DFT-PBEsol run on tetragonal ordered Ta0.8Nb0.2W (P4/mmm, #123) finished: formation energy from the elements = -0.09 eV per atom
PBEsol+U run on double perovskite Sr2CrSbO6 (C2/m, #12), up-up-down spin configuration finished: net magnetization = 0.10 μB per atom
optPBE-vdW run on hexagonal Ge1 Mn2 (P6_3/mmc, #194), +2.25% (0001) biaxial strain, out-of-plane dimension fixed finished: theoretical energy gap = 0.00 eV
DFT-PBEsol run on wolframite-type MgWO4 (P2/c, #13) finished: m_e* = 2.21 mₑ
DFT (LDA) run on rhombohedral ordered GeS0.25Te0.75 (R3m, #160) (remark: doubtful: it includes the strain energy of another functional's geometry) finished: formation energy from the elements = -0.12 eV per atom
DFT-PBEsol run on PbCd3Te4 (R3m) finished: formation energy from the elements = -0.29 eV per atom
rVV10 run on V2Pt2Se5Te3 (P3m1) finished: formation energy from the elements = -0.35 eV per atom
DFT-PBEsol run on Cu2ZnGeS4 (Pmn21), at 12 GPa finished: onset of the high-absorption region (α ≥ 10/μm) = 2.498 eV, reflectivity R(λ = 589 nm) = 29.20 %, refractive index at 589 nm = 3.322, extinction coefficient at 589 nm = 0.295, refractive index at 193 nm = 2.524, extinction coefficient at 193 nm = 1.980 [lab value: Cu2ZnGeS4 (I-4) at ambient pressure: refractive index = 2.65 (at 886 nm, variable-angle spectroscopic ellipsometry)]